Computed values

crystal; symmetry; system; theory; remark; result; experiment
Sr₂RhCdN; P4/mmm; uniaxial ε_[001] = +2%, ε_⊥ = 0; r²SCAN; -; "mean NN distance 2.546 Å; shortest Rh nearest-neighbour distance 1.951 Å; longest Rh bond length in the first coordination shell 1.951 Å"; -
C4H10S; P1; -; LDA; -; m_h* (harmonic average over directions) 3.591 m₀; -
BaVAs₂O₈; C2/m; -; HSE06; -; total magnetic moment per atom 0.1 μB per atom; -
post-perovskite magnesium metagermanate; Cmcm; (001)-plane biaxial strain: -0.5%; PET-OMAD-S (machine-learned potential); -; average volume per atom 9 Å³ per atom; unstrained MgGeO3 (C2/c): volume 10.88 Å³/atom (293 K, diffraction)
TiMnTe₄; C2/m; at p = 4 GPa; optB88-vdW; -; theoretical bandgap energy 0.0 eV; -
Pb₅CdSe₃Te₃; P3m1; -; r²SCAN; -; CBM effective mass 0.18 m₀; -
Ca₂TiS₂Se₂; I4/mmm; -; PET-OMat-S (machine-learned potential); -; frequency of the lowest Γ-point optical mode (negative values denote imaginary frequencies) -55.56 cm⁻¹; -
BaScIrO₆; P312; -; LDA; -; total magnetic moment per atom 0.2 μB per atom; -
wurtzite indium monoarsenide; P6₃mc; sheared by +2.25% between the [0001] and [11̄00] axes; HSE06; -; "theoretical minimum direct band gap 0.441 eV; strain-induced change in total energy 1.222 meV per atom; tangential stress 0.612 GPa"; InAs (wurtzite, P63mc): band gap 0.44 eV (nanostructure, 300 K, polarized photocurrent spectroscopy)
elemental chlorine; I4̄3m; -; r²SCAN+D3(BJ); doubtful: two programs disagree under rev-vdW-DF2; average volume per atom 45 Å³ per atom; Cl (Cmce): volume 29.05 Å³/atom (diffraction)
RuNiCoGa; F-43m; -; MACE-MPA-0 (machine-learned potential); -; "G_H 49.75 GPa; polycrystalline Young's modulus (Hill) 137.6 GPa; elastic stiffness c11 211.5 GPa; elastic stiffness c12 187.2 GPa; elastic stiffness c44 114.1 GPa; ν (Hill average) 0.383"; -
Pt6Al8Si; R-3; -; SCAN+rVV10; -; theoretical bandgap energy 0.0 eV; -
CuSn3; Pm-3m; -; r²SCAN; -; average volume per atom 23 Å³ per atom; -
HfGa2-type TiAl₂; -; (100)-plane biaxial strain: -2.4%; GGA-PBEsol; -; "DOS within ~0.4 eV of E_F 0.443 states/eV per atom; strain-induced change in total energy 14.14 meV per atom; average in-plane stress (tensile positive) -6.184 GPa"; -
Ag₂P₂Se₇; C2/m; -; MACE-MPA-0 (machine-learned potential); without LO-TO splitting; highest phonon wavenumber at q = 0 (without LO–TO splitting) 290 cm⁻¹; -
NaLiB₂C₂; P6̄m2; -; GGA-PBEsol; -; CBM effective mass 0.34 m₀; -
HfFe₆Ge₆; P6/mmm; (101̄0)-plane biaxial strain: -2.4%; SCAN; -; total magnetic moment per atom 1.0 μB per atom; -
GeBi2S2Te2; Pmm2; -; r²SCAN; -; longest S bond length in the first coordination shell 3.097 Å; -
Pd₁₂In₃Sn; P4/mmm; -; SevenNet-l3i5 (machine-learned potential); -; frequency of the lowest Γ-point optical mode (negative values denote imaginary frequencies) 46.24 cm⁻¹; -
NbIrCuAl; P4/nmm; -; GGA-PBEsol; -; "DOS within ~0.4 eV of E_F 0.642 states/eV per atom; relative energy E_rel (reference: F4̄3m ordering) 71.35 meV per atom"; -
Ga₃BNAs₃; Cm; -; PET-MAD-S 1.6 (machine-learned potential); -; frequency of the lowest Γ-point optical mode (negative values denote imaginary frequencies) 68.78 cm⁻¹; -
C6NH6Br3; P21/m; -; r²SCAN+D3(BJ); -; theoretical bandgap energy 3.7 eV; -
La₂AsBi; P4/mmm; -; MACE-MPA-0 (machine-learned potential); -; "G_H 35.11 GPa; polycrystalline Young's modulus (Hill) 86.11 GPa; elastic stiffness c11 98.64 GPa; elastic stiffness c12 46.11 GPa; elastic stiffness c13 14.07 GPa; elastic stiffness c33 125.9 GPa"; -
CuCoRhF₆; P312; 120° spiral spin structure; HSE06; doubtful: differences from other cells or methods may come from unequal k-meshes, smearings or other settings; theoretical bandgap energy 1.5 eV; -